## GaRh<sub>2</sub>V(110) in P4/mmm, 3.9 Å thick film
r2SCAN+SOC results
surface energy: 2.20 J/m2

## Ge<sub>3</sub>Si<sub>2</sub>Sn in Pmm2, substitutional Ga on the Sn site (site 2 of 2), sublattice concentration 1/8
HSE06 hybrid DFT results
substitution energy: 0.05 eV

## Fe<sub>6</sub>NiPt<sub>5</sub> in Immm, neutral Pt vacancy defect (site 3 of 3), 36 atoms per supercell, pure elements as reference
GGA-PBEsol results
formation energy: 2.53 eV

## Au<sub>5</sub>GaSn<sub>4</sub> in P1, substitutional As on the Sn site (site 2 of 4), sublattice concentration 1/12
r2SCAN meta-GGA results
substitution energy: 0.59 eV

## CaBi2F8 in I4/mmm, (100) surface, 8.4 Å film
HSE06 hybrid DFT results
surface energy: 0.27 J/m2

## Hg<sub>3</sub>Se<sub>4</sub>Tl<sub>2</sub> in C2/c, substitutional As on the Se site (site 1 of 2), sublattice concentration 1/16
DFT-LDA results
remark: doubtful: it includes the strain energy of another functional's geometry
substitution energy: 1.27 eV

## Al<sub>5</sub>As<sub>2</sub>P<sub>2</sub>Sb in Cm
HSE06 hybrid DFT results
volume: 23.0 Å³/atom

## CuSi<sub>2</sub>Ti<sub>2</sub> in C2/m
r2SCAN meta-GGA results
volume: 14.2 Å³/atom

## Ag<sub>2</sub>BaHfSe<sub>4</sub>(001) in I222, 12.8 Å thick film
HSE06 hybrid DFT results
electron affinity: 3.40 eV

## Co<sub>4</sub>FeNi<sub>7</sub>(001) in P-1, 18.0 Å thick film
HSE03 results
density of states within about 0.2 eV of the Fermi level: 0.246 states/eV per atom
spin polarisation near the Fermi level: -0.44 %
largest spin moment on one atom: 3.378 μB

## AgAl<sub>2</sub>Ti(110) in P4mm, 10.5 Å thick film
HSE06 hybrid DFT results
density of states within about 0.2 eV of the Fermi level: 0.422 states/eV per atom

## Ga<sub>2</sub>InN<sub>4</sub>Sc in C2/m, neutral N vacancy defect (next to 3 Ga, 1 In and 2 Sc), periodic cell with 32 atoms
HSE06 hybrid DFT results
computed widest gap near the Fermi level: 1.551 eV
computed gap between filled and empty levels: 0.000 eV

## AgPdY<sub>2</sub> in P4/mmm, neutral Pd vacancy defect, 32 atoms per supercell, pure elements as reference
r2SCAN meta-GGA results
formation energy: 2.25 eV

## Mn3Cu4Ge2, (10-10) film, about 12 Å thick (on the ordered crystal's own axes)
r2SCAN meta-GGA results
work function: 4.35 eV

## Hf<sub>6</sub>Pt<sub>3</sub>ReW<sub>2</sub> in Cmmm
GGA-PBEsol results
bulk modulus: 200 GPa

## CaAu2 in Imma
r2SCAN+D4 results
density of states within about 0.4 eV of the Fermi level: 0.312 states/eV per atom

## HPb2PF10 in P-1, O substituting for F (site 3 of 5), 10% O
optB88-vdW results
computed widest gap near the Fermi level: 3.440 eV
computed gap between filled and empty levels: 0.000 eV

## Hf2PtGe2 in C2/m
SevenNet-0 (machine-learned potential) results
bulk modulus: 142 GPa

## ScNi2Si in P63/mmc, neutral Si-on-Ni antisite, 32-atom cell, from the pure elements
BEEF-vdW results
remark: doubtful: it includes the strain energy of another functional's geometry
formation energy: 0.57 eV

## CdHg<sub>4</sub>SSe<sub>4</sub> in Imm2
r2SCAN meta-GGA results
computed gap between filled and empty levels: 0.000 eV

## TiAlV2C4 in P-1, neutral C vacancy (next to 2 Al, 1 Ti and 3 V), 32-atom cell
r2SCAN meta-GGA results
mean outward shift of the defect site's first shell of neighbours: 0.125 Å
largest shift of a host atom: 0.176 Å

## bixbyite In<sub>2</sub>O<sub>3</sub> in Ia-3, substitutional Y on the In site (site 2 of 2), sublattice concentration 1/16
HSE06 hybrid DFT results
remark: doubtful: it includes the strain energy of another functional's geometry
substitution energy: -4.99 eV

## ordered Hf<sub>0.75</sub>Ti<sub>0.25</sub>As(11-20) in P3m1, 7.4 Å thick film
HSE06 hybrid DFT results
work function: 4.14 eV

## MgCo2B2 in I4/mmm, (100) surface, 5.1 Å film
AM05 results
work function: 4.18 eV

## α-N<sub>4</sub>Si<sub>3</sub> in P31c
PET-OMat-S (machine-learned potential) results
formation energy: -1.17 eV/atom
expt.: formation enthalpy = -828.7 kJ/mol (powder, 298.15 K, fluorine combustion calorimetry)

## AsFrK<sub>2</sub>(110) in Fm-3m, 8.8 Å thick film
HSE06 hybrid DFT results
electron affinity: 2.35 eV

## Hf<sub>2</sub>S<sub>2</sub>Se<sub>4</sub>Ti in P-3m1, neutral antisite Ti on the Hf sublattice, periodic cell with 36 atoms
HSE06+D3(BJ) results
remark: doubtful: the average over energy may be far from the value at the Fermi level itself, and can even change the other way
density of states within about 0.4 eV of the Fermi level: 0.087 states/eV per atom

## Au<sub>8</sub>Ti in I4/mmm, substitutional Cu on the Au site (next to 11 Au and 1 Ti), sublattice concentration 1/24
GGA-PBEsol results
substitution energy: 0.06 eV

## O<sub>6</sub>S<sub>2</sub>Sr, substitutional Cl on the S site in a sheet, 12.5% Cl doping
HISS results
remark: doubtful
ionization energy: 7.67 eV

## V2IrC, (11-20) film, about 7 Å thick (on the ordered crystal's own axes)
r2SCAN meta-GGA results
density of states within about 0.2 eV of the Fermi level: 0.818 states/eV per atom

## wurtzite-derived Mg<sub>2</sub>N<sub>3</sub>Sb in Cmc2<sub>1</sub>
PBEsol+D3(BJ) results
remark: doubtful: it includes the strain energy of another functional's geometry
formation energy: -0.56 eV/atom

## GeMn<sub>3</sub> in P6<sub>3</sub>/mmc, substitutional Sb on the Ge site, sublattice concentration 1/6
GGA-PBEsol results
density of states within about 0.4 eV of the Fermi level: 1.173 states/eV per atom
spin polarisation near the Fermi level: 35.66 %
net spin moment of the cell: 27.42 μB
largest spin moment on one atom: 1.567 μB